First-principles data

- SiS2 (P3221), at 1.5 GPa: HSE06 (remark: without LO-TO splitting) top zone-centre optical mode 563 cm⁻¹ [lab value: SiS2 (bulk chain structure of edge-sharing tetrahedra, Ibam) at ambient pressure: highest zone-centre phonon 630 cm⁻¹ (Raman)]
- C2InNb4Si (P-6m2): WC average DOS within approximately ±0.2 eV of the Fermi level 0.452 states/eV per atom
- FeNb5 (P4/mmm): SevenNet-l3i5 (machine-learned potential) V/N 17.0 A^3/atom
- GeO4Zr (I41/amd): MACE-MPA-0 (machine-learned potential) G_Hill 76.67 GPa, Young's modulus (Voigt–Reuss–Hill average) 202.6 GPa, C11 321.0 GPa, C12 69.30 GPa, C13 135.8 GPa, C33 407.3 GPa
- MgZn3S2Te2 (C2): r²SCAN calculated energy band gap 2.21 eV
- Ba2PdCuAl6 (R-3m): r²SCAN+rVV10+SOC average DOS within approximately ±0.2 eV of the Fermi level 0.268 states/eV per atom
- K6Au2IBr3 (C2): rev-vdW-DF2 (remark: doubtful: it includes the strain energy of another functional's geometry) enthalpy of formation -1.35 eV per atom
- Al2BaGe2O8 (P-3): PBEsol static relative permittivity 8.2
- VTaCN (P31m): PBEsol C33 616.8 GPa, C44 132.6 GPa, νH 0.296, longitudinal acoustic velocity (polycrystalline average) 6.771 km/s, speed of sound (shear waves, polycrystal) 3.647 km/s, Debye temperature from elastic constants 553.9 K
- CNi3 (R-3c), +2% uniaxial strain along [11-20]: LDA calculated energy band gap 0.00 eV
- BaInSr2 (P4mm), on the lattice of Sr2BaAl: MS1 average DOS within approximately ±0.2 eV of the Fermi level 0.720 states/eV per atom, average Fermi velocity 3.262 10⁵ m/s
- Se8Sn3Te (R-3m): HISS calculated energy band gap 0.39 eV
- CaCr4MnSe8 (F-43m), +1% uniaxial strain along [111]: PBEsol calculated energy band gap 0.58 eV
- Se2TaTe2W (P3m1): N12-SX average DOS within approximately ±0.2 eV of the Fermi level 0.336 states/eV per atom
- AsCd2N3Si2 (C2): PET-OMat-S (machine-learned potential) (remark: doubtful: it relaxed to a cell whose proportions differ from the given one's by over 8%) bulk modulus B0 71 GPa
- HfMgPtZn (F-43m), -1.5% biaxial strain in the (001) plane: HSE06 calculated energy band gap 0.00 eV
- Cl2HRb (I4/mcm): r²SCAN+D4 maximum zone-centre vibrational frequency of the computational cell 877.3 cm⁻¹
- Ti2VAg (P42/mmc): HSE06 enthalpy of formation 0.19 eV per atom
- Ir2Mg2P (P4/mbm): TM V/N 15.9 A^3/atom
- In4Al2AsSb5 (P3m1), +1% biaxial strain in the (0001) plane: TM V/N 31.9 A^3/atom
- Al4Te3S (Cm): r²SCAN+D3(BJ) (remark: doubtful) CBM effective mass 0.37 mₑ
- F2INa3 (P-3m1): HSE06 V/N 18.9 A^3/atom
- Al4Nb3Ti3W2 (I4/mmm): TPSS calculated energy band gap 0.00 eV
- Au2CoRu (I-4m2): r²SCAN+SOC magnetic moment per atom 1.04 μ_B/atom
- CsLiSO4 (F-43m): rMGGAC CBM effective mass 0.65 mₑ
- ordered Mg0.25Hg0.75Te (P-43m): r²SCAN calculated energy band gap 0.35 eV
- CRe3 (P-6m2): PBEsol V/N 12.2 A^3/atom
- Y2PtO2 (I4/mmm): TASK calculated energy band gap 0.37 eV
- Ag3NPd (Pm-3m): SevenNet-l3i5 (machine-learned potential) longitudinal acoustic velocity (polycrystalline average) 4.616 km/s, speed of sound (shear waves, polycrystal) 2.082 km/s, Debye temperature from elastic constants 279.7 K
- As2O2Se2Sr2Te (C2/m): PBEsol harmonic mean of the directional hole effective masses 0.248 mₑ, G_Hill 22.79 GPa, Young's modulus (Voigt–Reuss–Hill average) 55.14 GPa, maximum zone-centre vibrational frequency of the computational cell 668.9 cm⁻¹, νH 0.210, longitudinal acoustic velocity (polycrystalline average) 3.481 km/s
- F2La2SSe (Imm2): PET-MAD-S 1.6 (machine-learned potential) mixing energy relative to LaSF and LaSeF in the P-6m2 structure 7.044 meV/atom
- CaSe2SnSr2Te2 (P2/m): HISS calculated energy band gap 2.48 eV